LDA predicts that Y2SiSe (P4/mmm) has a formation energy of -1.4 eV/atom. HSE06 gives Sn2Pb2HgTe5 (Imm2) a formation energy of -0.3 eV/atom. r2SCANh gives ordered InP0.6As0.4 (R3m) a theoretical band gap of 1.0 eV. In experiments on InP0.6As0.4 (alloy, F-43m), the band gap is 0.93 eV (film, 4 K, photoluminescence). PBEsol gives SnAuMn3Mg (R3m) (remark: not the ground state; doubtful) a volume of 15 Å³/atom.